Simulation summary

We ran PET-MAD-S 1.6 (machine-learned potential) on GaAl2N3 in P3m1 and found that its cell volume per atom is 11 Å^3/atom.
Measurements on Na2O5Si2 (P21/c) find a volume of 12.80 Å³/atom (diffraction). When tetragonal Na2O5Si2 in P4/mmm is calculated with SevenNet-l3i5 (machine-learned potential), the cell volume per atom is 9 Å^3/atom.
We ran PBEsol on monoclinic CoNi2Pt in C2/m and found that its cell volume per atom is 12 Å^3/atom.
When SnSiO4 in Cmmm (on the lattice of TiSiO4) is calculated with B3LYP, the theoretical minimum direct band gap is 5.737 eV.
When monoclinic Ge3PbSi2 in Cm is calculated with PBEsol, the density of states within about 0.4 eV of the Fermi energy is 0.131 states/eV per atom.
We ran optB86b-vdW on W2MoReS8 in Pmm2 and found that its density of states within about 0.4 eV of the Fermi energy is 0.232 states/eV per atom.
When NaZnO4 in P2/m is calculated with PBEsol, the cell volume per atom is 11 Å^3/atom.
We ran PBE on rhombohedral AlGaInO6Sc in R3 (-1.5% uniaxial strain parallel to [0001]) (remark: doubtful) and found that its hole effective mass m_h* harmonically averaged over directions is 2.157 m_e.
We ran MACE-MPA-0 (machine-learned potential) on tetragonal ordered Ca0.5Sr0.5SnO3 in P4/mmm and found that its cell volume per atom is 14 Å^3/atom.
We ran PBE on hexagonal ordered YIn0.5Ga0.5O3 in P-6m2 (sheared by +2.4% between the [11-20] and [0001] axes) and found that its theoretical minimum direct band gap is 2.434 eV.
When Ta3NbN4 in Pmm2 is calculated with PET-OMat-S (machine-learned potential) (remark: without LO-TO splitting), the highest optical phonon frequency at Γ is 612 cm-1.
Measurements on BaO3Ti (P4mm) find a volume of 12.81 Å³/atom (298 K, diffraction). When tetragonal BaO3Ti in P4mm is calculated with PET-MAD-S 1.6 (machine-learned potential), the cell volume per atom is 13 Å^3/atom.
We ran PBE on tetragonal O8SiZr3 in P4/mmm (external pressure of 4.5 GPa) and found that its theoretical E_g is 0.8 eV.
When monoclinic ordered Sc0.5In0.25Ga0.25N in C2 is calculated with PET-OMAD-S (machine-learned potential), the cell volume per atom is 11 Å^3/atom.
When orthorhombic Bi2Sc3V3 in Amm2 (external pressure of 0.5 GPa) is calculated with PBE (remark: doubtful), the maximum first-shell bond length around scandium is 3.234 Å and the relative volume variation is -0.655 %.
We ran PBEsol on trigonal ordered In0.5Ga0.5P in P3m1 (biaxially strained by -3% in the (0001) plane) and found that its elastic strain energy is 21.35 meV/atom and its average in-plane stress (tensile positive) is -5.242 GPa.
When WGe2 in I4/mmm (-0.75% uniaxial strain along [001]) is calculated with PBE+SOC, the theoretical E_g is 0.0 eV.
Experimentally, unstrained AlSb (F-43m) has a band gap of 1.68 eV (27 K). We ran HSE06 on cubic AlSb in F-43m (under uniaxial strain of +1% in the [111] direction, other dimensions fixed) (remark: doubtful: the k-points may have missed a band edge, or a crossing of bands) and found that its theoretical E_g is 1.7 eV.
We ran PBE+D3(BJ) on tetragonal HLiO in P4/nmm (biaxially strained by +1% in the (001) plane) and found that its ε(0) is 7.
We ran PBEsol on cubic AlMo2Ti in Fm-3m and found that its density of states within about 0.2 eV of the Fermi energy is 1.498 states/eV per atom and its Fermi-surface average of v_F is 2.999 10⁵ m/s.
When cubic FePd in Pm-3m is calculated with PBEsol (remark: not the ground state), the calculated density is 9.994 g/cm³, the mean nearest-neighbour distance is 2.597 Å, the lattice parameter along the a axis is 2.999 Å and the d_min(Pd–any atom) is 2.597 Å.
When cubic Al4GaHgSe8 in F-43m is calculated with PBEsol, the calculated density is 5.313 g/cm³, the mean nearest-neighbour distance is 2.559 Å, the lattice parameter along the a axis is 10.81 Å and the average nearest-neighbor distance at the 4-coordinate Ga site is 2.559 Å.
When rhombohedral ordered In0.5Ga0.5Te in R3m is calculated with PBEsol+D3(BJ), the VRH shear modulus G is 21.11 GPa, the Hill Young's modulus E_H is 53.56 GPa, the elastic stiffness c11 is 70.84 GPa, the elastic stiffness c12 is 24.91 GPa, the elastic stiffness c13 is 23.69 GPa and the elastic stiffness c33 is 61.62 GPa.
We ran MACE-MPA-0 (machine-learned potential) on half-Heusler IrMnSb in F-43m (biaxially strained by +0.75% in the (111) plane) and found that its elastic strain energy is 1.417 meV/atom and its average in-plane stress (tensile positive) is 1.578 GPa.